| Compound | Space group | System | Method | Remark | Result | lab value |
|---|---|---|---|---|---|---|
| TiNiZn5 | #123 | +2.4% (001) biaxial strain | r²SCAN | - | density of states within about 0.2 eV of the Fermi level 0.366 states/eV per atom; mean in-plane stress, positive in tension 1.884 GPa | - |
| NaLa2O3H | Immm | - | r²SCAN | - | electron effective mass 0.87 m_e | - |
| Sr2Pt3ZnGe4 | #115 | - | r²SCAN | - | lattice constant a 4.401 Å; lattice constant c 10.20 Å; density 9.385 g/cm³; mean distance to the nearest neighbour 2.696 Å | - |
| Mo2ZrS4Te2 | P-3m1 | - | rev-vdW-DF2 | - | theoretical band gap 0.00 eV | - |
| YbPt5 | #8 | -2% (001) biaxial strain | r²SCAN | 4f levels left out | theoretical band gap 0.00 eV | - |
| MgCdZn4Te6 | #156 | - | r²SCAN | - | electron effective mass 0.13 m_e | - |
| Ru2CoNiAl4 | #99 | - | r²SCAN | - | formation energy -0.67 eV/atom | - |
| C2H6Cl2SO | #4 | - | rVV10 | without LO-TO splitting | highest zone-center phonon 3091 cm-1 | - |
| Pd6AuAg | #123 | in the unit cell of Pd6AuCu | GGA-PBEsol | - | bulk modulus 234 GPa | - |
| CaInSn | #194 | - | r2SCAN+SOC | - | volume 26.9 Å³/atom | - |
| Mo4Ru5Al | #123 | shear strain of +1.5% between the [100] and [001] directions | OFR2 | - | density of states within about 0.2 eV of the Fermi level 0.970 states/eV per atom | - |
| CeCuCd | P-62m | - | GGA-PBEsol | - | density of states within about 0.2 eV of the Fermi level 2.248 states/eV per atom; spin polarisation near the Fermi level 10.44 %; largest spin moment on one atom 0.069 μB | - |
| SO2 | #1 | - | rev-vdW-DF2 | - | volume 17.8 Å³/atom | SO2 (Aea2): volume 18.45 Å³/atom (143 K, diffraction) |
| BrF5 | #36 | - | r2SCAN+D3(BJ) | - | electron effective mass 1.94 m_e | - |
| HfPtO4 | #65 | relaxed from P2/m | SevenNet-0+D3(BJ) (machine-learned potential) | - | formation energy -2.01 eV/atom | - |
| Zr2BiSb3 | #42 | - | MACE-MPA-0 (machine-learned potential) | without LO-TO splitting | highest zone-center phonon 169 cm-1 | - |
| YZnIn | #194 | - | HSE | doubtful: it includes the strain energy of another functional's geometry | formation energy -0.55 eV/atom | - |
| CuV3O8 | #12 | +1% (010) biaxial strain | WC | - | density of states within about 0.4 eV of the Fermi level 0.382 states/eV per atom; largest spin moment on one atom 0.462 μB | - |
| CdRhTe | #216 | - | WC | - | density of states within about 0.2 eV of the Fermi level 0.564 states/eV per atom; mean Fermi velocity 5.541 10⁵ m/s | - |
| Pd6SbTe2 | #107 | +1% (001) biaxial strain | r²SCAN | - | volume 19.3 Å³/atom | - |
| Ga4AlPN6 | #146 | - | GGA-PBEsol | - | volume 11.2 Å³/atom | - |
| NaAgZnSnS4 | #82 | +2% (100) biaxial strain | PET-OMAD-S (machine-learned potential) | - | volume 23.4 Å³/atom | - |
| BaVMnP2 | I-4m2 | - | r²SCAN | doubtful | magnetic moment 0.35 μB/atom | - |
| In5P2As2Sb | C2 | - | r2SCAN+rVV10 | - | theoretical band gap 0.35 eV | - |
| Mn2FePt2CoAl2 | P-4m2 | - | GGA-PBEsol | without LO-TO splitting | highest zone-center phonon 351 cm-1 | - |
| K4CuAgSbBi | Cm | - | r²SCAN | - | theoretical smallest direct gap 1.514 eV | - |
| YWO4 | #88 | external pressure of 9 GPa | r²SCAN | - | density of states within about 0.4 eV of the Fermi level 0.550 states/eV per atom | - |
| C3HBrTe3 | P21/c | at 4 GPa | r2SCAN+D3(BJ) | - | volume 19.8 Å³/atom | - |
| SrPd5Ge2 | Immm | +2.4% biaxial strain in the (001) plane | r²SCAN | - | lattice constant a 4.076 Å; lattice constant b 7.359 Å; lattice constant c 9.778 Å; density 8.662 g/cm³; mean distance to the nearest neighbour 2.546 Å; shortest distance from Sr to its first shell of neighbours 3.213 Å | - |
| Ga4N3P | #160 | - | PET-OMat-S (machine-learned potential) | - | volume 13.7 Å³/atom | - |
| In4NSb3 | #160 | - | r2SCAN-L | - | theoretical band gap 0.00 eV | - |
| Sn4GeTe5 | #139 | +1.5% [001] uniaxial strain | GGA-PBEsol | doubtful: the gap is so narrow that the bands may be crossed or inverted | theoretical smallest direct gap 0.097 eV | - |